Calculated properties

Calculations on trigonal ordered Ta0.5Nb0.5MoC (P3m1) with PET-OMat-S (machine-learned potential) yield a G_Hill of 110.2 GPa, a Hill-averaged Young's modulus of 286.8 GPa, an elastic tensor component C11 of 422.7 GPa, an elastic tensor component C12 of 130.9 GPa, an elastic tensor component C13 of 162.2 GPa and an elastic tensor component C33 of 410.9 GPa.
With EAM (force field), we obtain for bcc tantalum a G_Hill of 68.18 GPa, a Hill-averaged Young's modulus of 182.9 GPa, an elastic tensor component C11 of 261.0 GPa, an elastic tensor component C12 of 158.1 GPa and an elastic tensor component C44 of 82.34 GPa. As measured, Ta (Im-3m) has a shear modulus of 68.9 GPa (fiber), a Young's modulus of 185.7 GPa (isotropic), a C11 of 267 GPa (bcc, single crystal, 298 K), a C12 of 161.1 GPa (bcc, single crystal, 300 K, adiabatic) and a C44 of 82.49 GPa (bcc, single crystal, 300 K, adiabatic).
Calculations on hexagonal AlBNAs (P-6m2) with PBE+D3 yield a G_Hill of 42.88 GPa, a Hill-averaged Young's modulus of 107.1 GPa, an elastic tensor component C11 of 375.9 GPa, an elastic tensor component C12 of 132.9 GPa and an elastic tensor component C13 of 3.59 GPa.
With SevenNet-0 (machine-learned potential), we obtain for monoclinic Sr2ZrSnO6 (C2/m) a G_Hill of 72.88 GPa and a Hill-averaged Young's modulus of 187.5 GPa.
With PET-OMAD-S (machine-learned potential), we obtain for LiAgS2 (Pnnm) a G_Hill of 16.26 GPa, a Hill-averaged Young's modulus of 42.97 GPa, a Poisson's ratio (Voigt–Reuss–Hill average) of 0.322, a longitudinal sound velocity vl (polycrystalline) of 3.820 km/s, a shear sound speed (polycrystalline) of 1.959 km/s and a θD from elastic constants of 251.5 K.
With Stillinger-Weber (force field), we obtain for tetragonal ordered ZnSe0.4Te0.6 (I-4m2) a G_Hill of 29.02 GPa, a Hill-averaged Young's modulus of 76.52 GPa, an elastic tensor component C11 of 116.4 GPa, an elastic tensor component C12 of 44.54 GPa, an elastic tensor component C13 of 53.94 GPa and an elastic tensor component C33 of 94.89 GPa.
Calculations on CrTiNbN3 (P3m1) with PET-OMat-S (machine-learned potential) yield a G_Hill of 124.7 GPa, a Hill-averaged Young's modulus of 322.9 GPa, an elastic tensor component C11 of 437.7 GPa, an elastic tensor component C12 of 195.1 GPa, an elastic tensor component C13 of 189.1 GPa and an elastic tensor component C33 of 352.8 GPa.
With MACE-MPA-0+D3(BJ) (machine-learned potential), we obtain for tetragonal AgO4I (I-42m) a G_Hill of 5.07 GPa, a Hill-averaged Young's modulus of 13.67 GPa, an elastic tensor component C11 of 40.16 GPa, an elastic tensor component C12 of 36.14 GPa, an elastic tensor component C13 of 13.43 GPa and an elastic tensor component C33 of 7.98 GPa.
Calculations on diamond-cubic germanium with MACE-MPA-0 (machine-learned potential) yield a G_Hill of 42.40 GPa, a Hill-averaged Young's modulus of 106.7 GPa, a total energy with respect to the Pm-3m structure of -236.2 meV atom⁻¹, a Poisson's ratio (Voigt–Reuss–Hill average) of 0.258, a Vickers hardness predicted by an empirical model of 6.402 GPa and a longitudinal sound velocity vl (polycrystalline) of 5.019 km/s. Experiment gives it a shear modulus of 55 GPa (polycrystal, 298 K), a Young's modulus of 131.7 GPa (298 K), a Poisson's ratio of 0.28, a Knoop hardness of 800 kgf/mm² (diamond, 298 K) and a longitudinal speed of sound of 5400 m/s (low frequency).
Calculations on cubic NaIn3 (Pm-3m) with PET-MAD-S 1.6 (machine-learned potential) yield a G_Hill of 14.29 GPa, a Hill-averaged Young's modulus of 37.30 GPa, an elastic tensor component C11 of 48.15 GPa, an elastic tensor component C12 of 23.74 GPa, an elastic tensor component C44 of 15.88 GPa and a Poisson's ratio (Voigt–Reuss–Hill average) of 0.305.
Calculations on rhombohedral SnPbSi6 (R3m) with PW91 (remark: doubtful) yield a G_Hill of 39.41 GPa, a Hill-averaged Young's modulus of 98.30 GPa, an elastic tensor component C11 of 126.3 GPa, an elastic tensor component C12 of 40.82 GPa, an elastic tensor component C13 of 30.90 GPa and an elastic tensor component C33 of 125.8 GPa.
With DFT (LDA), we obtain for MgBe2As2 (P-3m1) a G_Hill of 49.81 GPa, a Hill-averaged Young's modulus of 125.0 GPa, an elastic tensor component C11 of 180.9 GPa, an elastic tensor component C12 of 46.06 GPa and an elastic tensor component C13 of 36.13 GPa.
Calculations on monoclinic ordered Ge1.5Si1.5N4 (Cc) with PET-MAD-S 1.6 (machine-learned potential) yield a G_Hill of 116.5 GPa, a Hill-averaged Young's modulus of 293.7 GPa, a Poisson's ratio (Voigt–Reuss–Hill average) of 0.260, a Vickers hardness predicted by an empirical model of 17.60 GPa, a longitudinal sound velocity vl (polycrystalline) of 9.122 km/s and a shear sound speed (polycrystalline) of 5.193 km/s.
Calculations on W4GeC3 (P-43m) with MACE-MPA-0 (machine-learned potential) yield a G_Hill of 10.47 GPa, a Hill-averaged Young's modulus of 30.42 GPa, an elastic tensor component C11 of 143.5 GPa, an elastic tensor component C12 of 88.34 GPa and an elastic tensor component C44 of 4.73 GPa.
Calculations on monoclinic MnFeNi (Cm) with SevenNet-0 (machine-learned potential) yield a G_Hill of 108.3 GPa, a Hill-averaged Young's modulus of 289.2 GPa, a Poisson's ratio (Voigt–Reuss–Hill average) of 0.335, a longitudinal sound velocity vl (polycrystalline) of 7.038 km/s, a shear sound speed (polycrystalline) of 3.507 km/s and a θD from elastic constants of 532.5 K. In experiments on MnFeNi (alloy, Fm-3m), the shear modulus is 76.1 GPa (293 K).
Calculations on rhombohedral CrNbN2 (R-3m) with SevenNet-l3i5 (machine-learned potential) yield a G_Hill of 47.57 GPa, a Hill-averaged Young's modulus of 133.3 GPa, an elastic tensor component C11 of 319.1 GPa, an elastic tensor component C12 of 187.9 GPa, an elastic tensor component C13 of 190.5 GPa and an elastic tensor component C33 of 260.6 GPa.
Calculations on orthorhombic ZrTi2NbSi8 (Amm2) with PET-OMAD-S (machine-learned potential) yield a G_Hill of 94.18 GPa and a Hill-averaged Young's modulus of 229.8 GPa.
Calculations on trigonal TiMo3CN3 (P3m1) with PET-MAD-S 1.6 (machine-learned potential) yield a G_Hill of 156.8 GPa, a Hill-averaged Young's modulus of 391.0 GPa, an elastic tensor component C11 of 429.9 GPa, an elastic tensor component C12 of 157.9 GPa, an elastic tensor component C13 of 155.8 GPa and an elastic tensor component C33 of 523.0 GPa.
Calculations on orthorhombic GePbCSn (Pmm2) with PET-OMat-S (machine-learned potential) yield a G_Hill of 18.53 GPa, a Hill-averaged Young's modulus of 49.55 GPa, a Poisson's ratio (Voigt–Reuss–Hill average) of 0.337, a longitudinal sound velocity vl (polycrystalline) of 3.291 km/s, a shear sound speed (polycrystalline) of 1.631 km/s and a θD from elastic constants of 187.7 K.
With PBE+D3(BJ), we obtain for wurtzite InSb (P63mc) (remark: doubtful) a G_Hill of 18.07 GPa, a Hill-averaged Young's modulus of 47.35 GPa, an elastic tensor component C11 of 66.70 GPa, an elastic tensor component C12 of 34.14 GPa, an elastic tensor component C13 of 22.10 GPa and an elastic tensor component C33 of 83.80 GPa. When InSb (zincblende, F-43m) is measured, the shear modulus is 24.2 GPa (isotropic polycrystal average) and the Young's modulus is 61.9 GPa (isotropic polycrystal average).
Calculations on trigonal ordered HgS0.5Se0.25Te0.25 (P3m1) with MACE-MPA-0 (machine-learned potential) yield a G_Hill of 13.26 GPa, a Hill-averaged Young's modulus of 35.84 GPa, an elastic tensor component C11 of 57.46 GPa, an elastic tensor component C12 of 33.66 GPa, an elastic tensor component C13 of 27.41 GPa and an elastic tensor component C33 of 70.83 GPa.
With PET-MAD-S 1.6 (machine-learned potential), we obtain for bcc niobium a G_Hill of 7.86 GPa, a Hill-averaged Young's modulus of 23.01 GPa, an elastic tensor component C11 of 142.6 GPa, an elastic tensor component C12 of 88.74 GPa, an elastic tensor component C44 of 2.27 GPa and a Poisson's ratio (Voigt–Reuss–Hill average) of 0.464. Experiment gives it a shear modulus of 37 GPa, a Young's modulus of 103 GPa (wire), a C11 of 242 GPa (bcc), a C12 of 134 GPa (single crystal, 300 K), a C44 of 29.4 GPa (single crystal, ultrasonic) and a Poisson's ratio of 0.38 (annealed).
Calculations on monoclinic HfSi5Ge6 (Cm) with SevenNet-l3i5 (machine-learned potential) yield a G_Hill of 24.95 GPa, a Hill-averaged Young's modulus of 66.49 GPa, a Poisson's ratio (Voigt–Reuss–Hill average) of 0.332, a longitudinal sound velocity vl (polycrystalline) of 4.515 km/s, a shear sound speed (polycrystalline) of 2.263 km/s and a θD from elastic constants of 272.1 K.
With PBE+U, we obtain for cubic NiNaF3 (Pm-3m) (remark: doubtful) a G_Hill of 45.20 GPa, a Hill-averaged Young's modulus of 114.9 GPa, an elastic tensor component C11 of 215.1 GPa, an elastic tensor component C12 of 18.07 GPa, an elastic tensor component C44 of 25.20 GPa and a Poisson's ratio (Voigt–Reuss–Hill average) of 0.271.